ordered Mg0.5Hg0.5Te (R3m, #160) was studied in Boltzmann equation in r²SCAN, where its fraction of the phonon thermal conductivity carried by interband tunneling at 300 K (r2SCAN BTE) equals 3.98 %, its max-to-min anisotropy ratio of the phonon thermal conductivity at 300 K from r²SCAN BTE calculations equals 1.53, its r2SCAN BTE phonon thermal conductivity κph in the direction of poorest heat conduction at 300 K equals 1.32 W/m·K, its mean fractional phonon linewidth at T = 300 K from r²SCAN Boltzmann transport calculations equals 5.35 % and its isotropic average of the lattice thermal conductivity tensor at 300 K (Boltzmann transport, r2SCAN meta-GGA) equals 1.78 W/m·K. Within Boltzmann equation in r²SCAN+rVV10, CdZnSi2As4 (I-4, #82) is found to have a fraction of the phonon thermal conductivity carried by interband tunneling at 300 K (r2SCAN BTE) of 0.81 %, a max-to-min anisotropy ratio of the phonon thermal conductivity at 300 K from r²SCAN BTE calculations of 1.15, a r2SCAN BTE phonon thermal conductivity κph in the direction of poorest heat conduction at 300 K of 10.32 W/m·K, a mean fractional phonon linewidth at T = 300 K from r²SCAN Boltzmann transport calculations of 0.69 % and a direction-averaged lattice thermal conductivity κL at 300 K from dispersion-corrected r2SCAN of 11.4 W/m·K. Within Boltzmann equation in r²SCAN+rVV10, K2MgGeTe4 (I-42m, #121) is found to have a fraction of the phonon thermal conductivity carried by interband tunneling at 300 K (r2SCAN BTE) of 5.52 %, a max-to-min anisotropy ratio of the phonon thermal conductivity at 300 K from r²SCAN BTE calculations of 2.40, a r2SCAN BTE phonon thermal conductivity κph in the direction of poorest heat conduction at 300 K of 0.88 W/m·K, a mean fractional phonon linewidth at T = 300 K from r²SCAN Boltzmann transport calculations of 2.47 % and a direction-averaged lattice thermal conductivity κL at 300 K from dispersion-corrected r2SCAN of 1.29 W/m·K. Sr3CaHf4O12 (Pm, #6) was studied in Boltzmann equation in r²SCAN, where its fraction of the phonon thermal conductivity carried by interband tunneling at 300 K (r2SCAN BTE) equals 15.62 %, its max-to-min anisotropy ratio of the phonon thermal conductivity at 300 K from r²SCAN BTE calculations equals 1.05, its r2SCAN BTE phonon thermal conductivity κph in the direction of poorest heat conduction at 300 K equals 3.81 W/m·K, its mean fractional phonon linewidth at T = 300 K from r²SCAN Boltzmann transport calculations equals 2.70 %, its isotropic average of the lattice thermal conductivity tensor at 300 K (Boltzmann transport, r2SCAN meta-GGA) equals 3.88 W/m·K and its average lattice thermal conductivity at 300 K for a grain size of 20 nm (r2SCAN) equals 2.16 W/m·K. ordered Mg0.25Zn0.75O (Cm, #8) was studied in Boltzmann equation in r²SCAN, where its fraction of the phonon thermal conductivity carried by interband tunneling at 300 K (r2SCAN BTE) equals 0.63 %, its max-to-min anisotropy ratio of the phonon thermal conductivity at 300 K from r²SCAN BTE calculations equals 1.22, its lowest directional κL at 300 K (r2SCAN) equals 26.3 W/m·K, its mean fractional phonon linewidth at T = 300 K from r²SCAN Boltzmann transport calculations equals 0.93 % and its isotropic average of the lattice thermal conductivity tensor at 300 K (Boltzmann transport, r2SCAN meta-GGA) equals 28.29 W/m·K. Cu2BeSnS4 (I-42m) was studied in Boltzmann equation in r²SCAN, where its fraction of the phonon thermal conductivity carried by interband tunneling at 300 K (r2SCAN BTE) equals 2.00 %, its max-to-min anisotropy ratio of the phonon thermal conductivity at 300 K from r²SCAN BTE calculations equals 1.05, its r2SCAN BTE phonon thermal conductivity κph in the direction of poorest heat conduction at 300 K equals 6.88 W/m·K, its mean fractional phonon linewidth at T = 300 K from r²SCAN Boltzmann transport calculations equals 2.30 % and its r2SCAN direction-averaged lattice thermal conductivity κL at 300 K equals 7.1 W/m·K. Zn3BeS4 (R3m, #160) was studied in Boltzmann equation in r²SCAN, where its fraction of the phonon thermal conductivity carried by interband tunneling at 300 K (r2SCAN BTE) equals 1.81 %, its max-to-min anisotropy ratio of the phonon thermal conductivity at 300 K from r²SCAN BTE calculations equals 1.14, its r2SCAN BTE phonon thermal conductivity κph in the direction of poorest heat conduction at 300 K equals 16.86 W/m·K, its mean fractional phonon linewidth at T = 300 K from r²SCAN Boltzmann transport calculations equals 1.16 % and its r2SCAN direction-averaged lattice thermal conductivity κL at 300 K equals 18.5 W/m·K. chalcopyrite LiGaTe2 was studied in Boltzmann equation in r²SCAN+rVV10, where its fraction of the phonon thermal conductivity carried by interband tunneling at 300 K (r2SCAN BTE) equals 1.42 %, its max-to-min anisotropy ratio of the phonon thermal conductivity at 300 K from r²SCAN BTE calculations equals 1.36, its r2SCAN BTE phonon thermal conductivity κph in the direction of poorest heat conduction at 300 K equals 5.28 W/m·K, its mean fractional phonon linewidth at T = 300 K from r²SCAN Boltzmann transport calculations equals 1.01 % and its isotropic average of the lattice thermal conductivity tensor at 300 K (Boltzmann transport, r2SCAN meta-GGA) equals 5.91 W/m·K. Within Boltzmann equation in r²SCAN, Cu2SiTe2S (Cmc21, #36) is found to have a fraction of the phonon thermal conductivity carried by interband tunneling at 300 K (r2SCAN BTE) of 1.80 %, a κL,max/κL,min (r2SCAN, 300 K) of 1.07, a lowest directional κL at 300 K (r2SCAN) of 4.26 W/m·K, a r2SCAN average phonon linewidth-to-frequency ratio at 300 K of 2.0 % and an isotropic average of the lattice thermal conductivity tensor at 300 K (Boltzmann transport, r2SCAN meta-GGA) of 4.37 W/m·K. ZnAl2GeN4 (I-42m) was studied in Boltzmann equation in r²SCAN+rVV10, where its fraction of the phonon thermal conductivity carried by interband tunneling at 300 K (r2SCAN BTE) equals 0.22 %, its max-to-min anisotropy ratio of the phonon thermal conductivity at 300 K from r²SCAN BTE calculations equals 1.12, its r2SCAN BTE phonon thermal conductivity κph in the direction of poorest heat conduction at 300 K equals 76.51 W/m·K, its mean fractional phonon linewidth at T = 300 K from r²SCAN Boltzmann transport calculations equals 0.42 % and its isotropic average of the lattice thermal conductivity tensor at 300 K (Boltzmann transport, r2SCAN meta-GGA) equals 82.80 W/m·K. Ge3TeSe2 (P3m1, #156) was studied in Boltzmann equation in r²SCAN+rVV10, where its fraction of the phonon thermal conductivity carried by interband tunneling at 300 K (r2SCAN BTE) equals 10.13 %, its max-to-min anisotropy ratio of the phonon thermal conductivity at 300 K from r²SCAN BTE calculations equals 2.07, its lattice thermal conductivity along the least conductive direction at 300 K (dispersion-corrected r2SCAN) equals 1.23 W/m·K, its mean fractional phonon linewidth ⟨Γ/ω⟩ at T = 300 K from vdW-corrected r²SCAN equals 3.0 % and its isotropic average of the lattice thermal conductivity tensor at 300 K (Boltzmann transport, r2SCAN meta-GGA) equals 2.11 W/m·K. sulvanite Cu3NbTe4 (P-43m, #215) was studied in Boltzmann equation in r²SCAN, where its fraction of the phonon thermal conductivity carried by interband tunneling at 300 K (r2SCAN BTE) equals 0.98 %, its max-to-min anisotropy ratio of the phonon thermal conductivity at 300 K from r²SCAN BTE calculations equals 1.00, its r2SCAN BTE phonon thermal conductivity κph in the direction of poorest heat conduction at 300 K equals 5.01 W/m·K, its mean fractional phonon linewidth at T = 300 K from r²SCAN Boltzmann transport calculations equals 1.08 % and its isotropic average of the lattice thermal conductivity tensor at 300 K (Boltzmann transport, r2SCAN meta-GGA) equals 5.01 W/m·K. chalcopyrite AgGaSe2 was studied in Boltzmann equation in r²SCAN, where its fraction of the phonon thermal conductivity carried by interband tunneling at 300 K (r2SCAN BTE) equals 14.98 %, its max-to-min anisotropy ratio of the phonon thermal conductivity at 300 K from r²SCAN BTE calculations equals 1.17, its r2SCAN BTE phonon thermal conductivity κph in the direction of poorest heat conduction at 300 K equals 0.74 W/m·K, its mean fractional phonon linewidth at T = 300 K from r²SCAN Boltzmann transport calculations equals 5.07 % and its isotropic average of the lattice thermal conductivity tensor at 300 K (Boltzmann transport, r2SCAN meta-GGA) equals 0.82 W/m·K. As measured, it has a thermal conductivity of 1.1 W/(m K) (295 K, earlier value). Within Boltzmann equation in r²SCAN+rVV10, Mg2SCl2 (P-3m1, #164) is found to have a fraction of the phonon thermal conductivity carried by interband tunneling at 300 K (r2SCAN BTE) of 3.41 % and a mean fractional phonon linewidth at T = 300 K from r²SCAN Boltzmann transport calculations of 2.11 %. La3GaO6 (Cmc21) was studied in Boltzmann equation in r²SCAN, where its fraction of the phonon thermal conductivity carried by interband tunneling at 300 K (r2SCAN BTE) equals 11.47 %, its max-to-min anisotropy ratio of the phonon thermal conductivity at 300 K from r²SCAN BTE calculations equals 1.66, its r2SCAN BTE phonon thermal conductivity κph in the direction of poorest heat conduction at 300 K equals 2.53 W/m·K, its mean fractional phonon linewidth at T = 300 K from r²SCAN Boltzmann transport calculations equals 2.58 %, its isotropic average of the lattice thermal conductivity tensor at 300 K (Boltzmann transport, r2SCAN meta-GGA) equals 3.23 W/m·K and its average lattice thermal conductivity at 300 K for a grain size of 20 nm (r2SCAN) equals 1.47 W/m·K. Within Boltzmann equation in r²SCAN, BaMn2As2 (P-3m1) is found to have a fraction of the phonon thermal conductivity carried by interband tunneling at 300 K (r2SCAN BTE) of 0.86 % and a mean fractional phonon linewidth at T = 300 K from r²SCAN Boltzmann transport calculations of 1.07 %. Within Boltzmann equation in r²SCAN, Li2ZnSnS4 (Pc) is found to have a fraction of the phonon thermal conductivity carried by interband tunneling at 300 K (r2SCAN BTE) of 1.63 %, a κL,max/κL,min (r2SCAN, 300 K) of 1.28, a lowest directional κL at 300 K (r2SCAN) of 6.89 W/m·K, a r2SCAN average phonon linewidth-to-frequency ratio at 300 K of 1.2 % and an isotropic average of the lattice thermal conductivity tensor at 300 K (Boltzmann transport, r2SCAN meta-GGA) of 7.80 W/m·K. Within Boltzmann equation in r²SCAN, Mg2SnS4 (Pnma) is found to have a fraction of the phonon thermal conductivity carried by interband tunneling at 300 K (r2SCAN BTE) of 10.68 %, a max-to-min anisotropy ratio of the phonon thermal conductivity at 300 K from r²SCAN BTE calculations of 1.82, a r2SCAN BTE phonon thermal conductivity κph in the direction of poorest heat conduction at 300 K of 1.91 W/m·K, a mean fractional phonon linewidth at T = 300 K from r²SCAN Boltzmann transport calculations of 2.23 %, an isotropic average of the lattice thermal conductivity tensor at 300 K (Boltzmann transport, r2SCAN meta-GGA) of 2.74 W/m·K and an average lattice thermal conductivity at 300 K for a grain size of 20 nm (r2SCAN) of 1.28 W/m·K. Sb2Te2S (R-3m, #166) was studied in Boltzmann equation in r²SCAN+rVV10, where its fraction of the phonon thermal conductivity carried by interband tunneling at 300 K (r2SCAN BTE) equals 13.00 %, its max-to-min anisotropy ratio of the phonon thermal conductivity at 300 K from r²SCAN BTE calculations equals 3.82, its lattice thermal conductivity along the least conductive direction at 300 K (dispersion-corrected r2SCAN) equals 0.55 W/m·K, its mean fractional phonon linewidth ⟨Γ/ω⟩ at T = 300 K from vdW-corrected r²SCAN equals 5.1 % and its isotropic average of the lattice thermal conductivity tensor at 300 K (Boltzmann transport, r2SCAN meta-GGA) equals 1.57 W/m·K. CdZn2Se3 (Cc) was studied in Boltzmann equation in r²SCAN, where its fraction of the phonon thermal conductivity carried by interband tunneling at 300 K (r2SCAN BTE) equals 2.49 %, its max-to-min anisotropy ratio of the phonon thermal conductivity at 300 K from r²SCAN BTE calculations equals 1.15, its r2SCAN BTE phonon thermal conductivity κph in the direction of poorest heat conduction at 300 K equals 5.72 W/m·K, its mean fractional phonon linewidth at T = 300 K from r²SCAN Boltzmann transport calculations equals 1.49 % and its r2SCAN direction-averaged lattice thermal conductivity κL at 300 K equals 6.17 W/m·K. AgZn2AlS4 (I-42m, #121) was studied in Boltzmann equation in r²SCAN, where its fraction of the phonon thermal conductivity carried by interband tunneling at 300 K (r2SCAN BTE) equals 2.32 %, its max-to-min anisotropy ratio of the phonon thermal conductivity at 300 K from r²SCAN BTE calculations equals 1.34, its r2SCAN BTE phonon thermal conductivity κph in the direction of poorest heat conduction at 300 K equals 3.49 W/m·K, its mean fractional phonon linewidth at T = 300 K from r²SCAN Boltzmann transport calculations equals 2.02 % and its r2SCAN direction-averaged lattice thermal conductivity κL at 300 K equals 4.3 W/m·K. Within Boltzmann equation in r²SCAN, Sr2CuO2Cl (R-3m) is found to have a fraction of the phonon thermal conductivity carried by interband tunneling at 300 K (r2SCAN BTE) of 3.00 %, a max-to-min anisotropy ratio of the phonon thermal conductivity at 300 K from r²SCAN BTE calculations of 1.23, a r2SCAN BTE phonon thermal conductivity κph in the direction of poorest heat conduction at 300 K of 3.97 W/m·K, a mean fractional phonon linewidth at T = 300 K from r²SCAN Boltzmann transport calculations of 1.80 % and a r2SCAN direction-averaged lattice thermal conductivity κL at 300 K of 4.58 W/m·K. Within Boltzmann equation in r²SCAN+rVV10, La3InSe6 (Cmc21) is found to have a fraction of the phonon thermal conductivity carried by interband tunneling at 300 K (r2SCAN BTE) of 7.32 %, a max-to-min anisotropy ratio of the phonon thermal conductivity at 300 K from r²SCAN BTE calculations of 1.27, a r2SCAN BTE phonon thermal conductivity κph in the direction of poorest heat conduction at 300 K of 1.85 W/m·K, a mean fractional phonon linewidth at T = 300 K from r²SCAN Boltzmann transport calculations of 1.30 % and a direction-averaged lattice thermal conductivity κL at 300 K from dispersion-corrected r2SCAN of 2.14 W/m·K. Within Boltzmann equation in r²SCAN+rVV10, TiGeTe4 (Cmc21) is found to have a fraction of the phonon thermal conductivity carried by interband tunneling at 300 K (r2SCAN BTE) of 2.00 %, a max-to-min anisotropy ratio of the phonon thermal conductivity at 300 K from r²SCAN BTE calculations of 7.02, a lattice thermal conductivity along the least conductive direction at 300 K (dispersion-corrected r2SCAN) of 0.89 W/m·K, a mean fractional phonon linewidth ⟨Γ/ω⟩ at T = 300 K from vdW-corrected r²SCAN of 1.4 % and an isotropic average of the lattice thermal conductivity tensor at 300 K (Boltzmann transport, r2SCAN meta-GGA) of 3.11 W/m·K. Within Boltzmann equation in r²SCAN+D4, HfZrSeS5 (Pm, #6) is found to have a fraction of the phonon thermal conductivity carried by interband tunneling at 300 K (r2SCAN BTE) of 1.22 %, an isotropic average of the lattice thermal conductivity tensor at 300 K (Boltzmann transport, r2SCAN meta-GGA) of 9.04 W/m·K, a mean fractional phonon linewidth ⟨Γ/ω⟩ at T = 300 K from vdW-corrected r²SCAN of 1.4 %, a r2SCAN BTE phonon thermal conductivity κph in the direction of poorest heat conduction at 300 K of 1.22 W/m·K and a ratio of the largest to the smallest principal lattice thermal conductivity at 300 K in r2SCAN with van der Waals interactions of 14.0. Al2SiTe (I-42d, #122) was studied in Boltzmann equation in r²SCAN, where its fraction of the phonon thermal conductivity carried by interband tunneling at 300 K (r2SCAN BTE) equals 0.67 %, its max-to-min anisotropy ratio of the phonon thermal conductivity at 300 K from r²SCAN BTE calculations equals 1.09, its r2SCAN BTE phonon thermal conductivity κph in the direction of poorest heat conduction at 300 K equals 14.81 W/m·K, its mean fractional phonon linewidth at T = 300 K from r²SCAN Boltzmann transport calculations equals 0.67 % and its isotropic average of the lattice thermal conductivity tensor at 300 K (Boltzmann transport, r2SCAN meta-GGA) equals 15.74 W/m·K. orthorhombic SrZrO3 (Pnma, #62) was studied in Boltzmann equation in r²SCAN, where its fraction of the phonon thermal conductivity carried by interband tunneling at 300 K (r2SCAN BTE) equals 15.52 %, its max-to-min anisotropy ratio of the phonon thermal conductivity at 300 K from r²SCAN BTE calculations equals 1.06, its r2SCAN BTE phonon thermal conductivity κph in the direction of poorest heat conduction at 300 K equals 3.67 W/m·K, its r2SCAN average phonon linewidth-to-frequency ratio at 300 K equals 3.2 % and its isotropic average of the lattice thermal conductivity tensor at 300 K (Boltzmann transport, r2SCAN meta-GGA) equals 3.76 W/m·K. Measurements on it find a thermal conductivity of 0.0226 W/(cm K) (ceramic, 298.2 K, 88% dense). Within Boltzmann equation in r²SCAN, BaSrPb2O6 (Pmc21) is found to have a fraction of the phonon thermal conductivity carried by interband tunneling at 300 K (r2SCAN BTE) of 23.07 %, a max-to-min anisotropy ratio of the phonon thermal conductivity at 300 K from r²SCAN BTE calculations of 1.04, a r2SCAN BTE phonon thermal conductivity κph in the direction of poorest heat conduction at 300 K of 2.18 W/m·K, a mean fractional phonon linewidth at T = 300 K from r²SCAN Boltzmann transport calculations of 5.22 % and a r2SCAN direction-averaged lattice thermal conductivity κL at 300 K of 2.23 W/m·K. ordered Mg0.75Hg0.25O (Pmn21, #31) was studied in Boltzmann equation in r²SCAN, where its fraction of the phonon thermal conductivity carried by interband tunneling at 300 K (r2SCAN BTE) equals 3.04 %, its max-to-min anisotropy ratio of the phonon thermal conductivity at 300 K from r²SCAN BTE calculations equals 1.58, its r2SCAN BTE phonon thermal conductivity κph in the direction of poorest heat conduction at 300 K equals 8.30 W/m·K, its mean fractional phonon linewidth at T = 300 K from r²SCAN Boltzmann transport calculations equals 1.16 % and its isotropic average of the lattice thermal conductivity tensor at 300 K (Boltzmann transport, r2SCAN meta-GGA) equals 10.70 W/m·K. Within Boltzmann equation in r²SCAN+rVV10, 2H-InSe (P63/mmc, #194) is found to have a fraction of the phonon thermal conductivity carried by interband tunneling at 300 K (r2SCAN BTE) of 0.43 %, a max-to-min anisotropy ratio of the phonon thermal conductivity at 300 K from r²SCAN BTE calculations of 7.51, a r2SCAN BTE phonon thermal conductivity κph in the direction of poorest heat conduction at 300 K of 1.61 W/m·K, a mean fractional phonon linewidth at T = 300 K from r²SCAN Boltzmann transport calculations of 0.90 % and an isotropic average of the lattice thermal conductivity tensor at 300 K (Boltzmann transport, r2SCAN meta-GGA) of 8.58 W/m·K. As measured, InSe (γ, R3m) has a thermal conductivity of 8.5 W/(m K) (in the basal plane). Within Boltzmann equation in r²SCAN+rVV10, perovskite CaZrS3 (Pnma) is found to have a fraction of the phonon thermal conductivity carried by interband tunneling at 300 K (r2SCAN BTE) of 16.34 %, a max-to-min anisotropy ratio of the phonon thermal conductivity at 300 K from r²SCAN BTE calculations of 1.11, a r2SCAN BTE phonon thermal conductivity κph in the direction of poorest heat conduction at 300 K of 2.17 W/m·K, a mean fractional phonon linewidth at T = 300 K from r²SCAN Boltzmann transport calculations of 2.93 % and an isotropic average of the lattice thermal conductivity tensor at 300 K (Boltzmann transport, r2SCAN meta-GGA) of 2.30 W/m·K. PdSnF6 (R-3, #148) was studied in Boltzmann equation in r²SCAN, where its fraction of the phonon thermal conductivity carried by interband tunneling at 300 K (r2SCAN BTE) equals 5.29 % and its r2SCAN average phonon linewidth-to-frequency ratio at 300 K equals 3.3 %.